[PBEsol] Mo4MnGaSe8 [F-43m]: net magnetic moment = 0.3 μB/atom
[MACE-MPA-0 (machine-learned potential)] Pd3Ge4 [C2/m] (remark: without LO-TO splitting): highest zone-center phonon frequency = 203 cm-1
[PET-OMAD-S (machine-learned potential)] Ti3TaNb2GeSi2 [Ima2]: formation energy = -0.7 eV/atom
[HSE06] Pb5CdSe3Te3 [P3m1]: density = 7.967 g/cm³, mean distance to the nearest neighbour = 3.095 Å, lattice constant a = 4.431 Å, lattice constant c = 21.67 Å, mean distance from the Cd site to its 6 nearest neighbours = 2.999 Å
[PBEsol] URuIn5 [P4/mmm] (remark: not the ground state): transverse speed of sound in a polycrystal = 2.254 km/s, elastic Debye temperature = 265.6 K
[r²SCAN] Hg4Sn4S2Te5Se [P2/m]: density of states within about 0.4 eV of the Fermi level = 0.334 states/eV per atom
[HSE06+D3] C16H11BrO [P2_1/c], 1.5 GPa: calculated smallest direct gap = 2.610 eV, hole mass (harmonic mean over directions) = 3.104 m_e
[HSE06] 2H-CuAlO2 [P6_3/mmc], +1.6% uniaxial deformation along [11-20]: lattice constant c = 11.29 Å, density = 5.040 g/cm³, mean distance to the nearest neighbour = 1.874 Å, shortest distance from Cu to its first shell of neighbours = 1.866 Å, longest distance from Cu to its first shell of neighbours = 1.866 Å, mean transverse strain = -0.254 %; vs experiment: unstrained CuAlO2 (P63/mmc): a = 2.858, c = 11.293 Å (diffraction); unstrained CuAlO2 (rhombohedral, R-3m): density 5.104 g/cm³ (X-ray)
[PBEsol] Ti3Ni4Ge4 [Immm], (001) in-plane biaxial strain of -1%: volume = 13 Å³/atom
[HSE06] AlAsSSe3 [P1], +0.8% uniaxial deformation along [010]: lattice constant a = 5.924 Å, lattice constant b = 6.067 Å, lattice constant c = 6.220 Å, density = 3.701 g/cm³, mean distance to the nearest neighbour = 2.273 Å, shortest distance from As to its first shell of neighbours = 2.190 Å
[MS2] La2Pt2SiGe3 [Amm2]: density of states within about 0.2 eV of the Fermi level = 0.360 states/eV per atom
[vdW-DF2] Ba2N6BrF [Pm]: calculated band gap = 4.0 eV